How well do first-principles methods describe Yb5Si3O12S (P63/m)?

### Volume
| source | value | notes |
|---|---|---|
| lab | 12.64 Å³/atom | diffraction |
| r2SCAN | 12.64 Å³/atom | calculated |

### Density
| source | value | notes |
|---|---|---|
| lab | 7.34 g/cm³ | hexagonal, single crystal, X-ray density |
| r2SCAN | 7.34 g/cm³ | calculated |